Computed values

According to r2SCAN+U, Cs4Mn2PdF12 (space group I41/amd) has a mean atomic volume of 19 Å³/atom. Experimentally, it has a volume of 18.65 Å³/atom (diffraction).
According to r2SCAN+rVV10, CsMgI3 (space group Pm-3m) has a mean atomic volume of 39 Å³/atom.
At the DFT (PBE) level, Fe₂RhGe (space group F4̄3m, #216) shows a mean atomic volume of 13 Å³/atom.
According to DFT (r2SCAN), LiAuF₄ (space group C2/c, #15) has a mean atomic volume of 13 Å³/atom. Measurements on it find a volume of 12.22 Å³/atom (diffraction).